Calculated properties

Formula  Space group  System  expt.  Functional  Remark  Computed Eg (direct) [eV]
ordered Mg₀.₈Cd₀.₂Se(11-20) slab  R3m  4.3 Å film  -  LAK  -  3.286
S₆Sn₂Zr  C2/m  -  -  rev-vdW-DF2  -  0.721
HfO₂(001) slab  Pbca  15.2 Å film  bulk HfO2 (phase not stated): smallest direct gap = 5.9 eV  PBE0@PBE  -  6.290
CuAlO2  Pna21  (100) surface, 10.4 Å film  -  PBEsol+U  -  1.826
CaPbB4C4  I422  (100) surface, 8.1 Å film  -  HSE06@PBE  -  1.139
tetragonal GeS₂(110) slab  I-42d  9.8 Å film  -  MS2  -  2.361
ordered Si₀.₅Sn₀.₅(010) slab  Amm2  16.9 Å film, hydrogen-capped  -  GGA-PBEsol  -  0.703
C(111) slab  Fd-3m  10.3 Å film, hydrogen-capped  bulk C (diamond, Fd-3m): smallest direct gap = 7.3 eV (Γ25'v to Γ15c)  GGA-PBEsol  doubtful  4.408
CoAuC2Se2  Pc  (010) surface, 5.6 Å film  -  HSE  -  0.999
zinc-blende GaP(110) slab  F-43m  3.9 Å film  bulk GaP (F-43m): smallest direct gap = 2.78 eV (E0 end point of the alloy series)  HSE06@PBE  -  2.833
ordered PtSe₀.₂₅S₁.₇₅  P3m1  -  -  r²SCAN  doubtful: the gap is so narrow that the bands may be crossed or inverted  0.619
CGa₂S  R3m  -  -  HSE06@PBE  -  1.850
Cl₂ILi₃(100) slab  I4/mmm  9.7 Å film  -  GGA-PBEsol  doubtful: the cell's symmetry or starting geometry may have kept it from a lower structure  3.012
α-PbO2-type GeO2  Pbcn  -  GeO2 (rutile, P42/mnm): band gap = 4.6 eV (single crystal, spectroscopic ellipsometry)  PBE0@PBE  -  3.875
SSb₂Te₂  C2/m  sheet, 1 layer  -  r2SCAN+D3(BJ)  -  1.099
In₂MgN₄Ti  P-6m2  -  -  HSE  -  1.491
ordered GaSe₀.₅S₀.₅  P3m1  sheet, 2 layers  -  HSE  -  2.729
delafossite AgAlO2  R-3m  (11-20) surface, 4.3 Å film  -  HSE06@PBE  -  2.820
HfMoO₅(100) slab  Pmn2₁  9.6 Å film  -  GGA-PBE  -  1.657
ordered Hf₀.₅Zr₀.₅Se₂  C2/m  -  -  HSE06@PBE  -  1.229
ordered AlTe₀.₅Se₀.₅  R3m  -  -  HSE06@PBE  -  2.006
Ge₂N₂O  Cmc2₁  -  -  GGA-PBEsol  -  2.598
cubic TeZn  -  -  band gap = 2.26 eV (298 K)  r²SCAN  -  1.958
InGaAlP3  Imm2  (010) surface, 4.0 Å film  -  BLYP+D3  -  1.785
AlInO₃  P6₃/mmc  -  -  HSE06@PBE  -  4.331
zinc-blende SeZn  F-43m  -  band gap = 2.6 eV (cubic)  PBE0@PBE  -  3.105
Si3Ge2Sn  Imm2  (010) surface, 6.0 Å film, hydrogen-capped  -  HSE06@PBE  -  1.749
ordered Sn₀.₅Ge₀.₅O₂  Cmmm  -  -  HSE06@PBE  -  2.803
O₂Ti(11-20) slab  P6₂22  9.5 Å film  bulk O2Ti (anatase, I41/amd): smallest direct gap = 3.98 eV (experiment quoted from earlier work)  HSE  -  4.522
OZn  -  (100) film, about 11 Å thick  -  HSEsol  -  2.583
AgLaOS  P4/nmm  -  -  PBE+D3(BJ)  -  1.341
chalcopyrite CuGaSe₂(110) slab  -  8.0 Å film  bulk CuGaSe2 (chalcopyrite, I-42d): band gap = 1.64 eV (direct)  HSE  -  2.001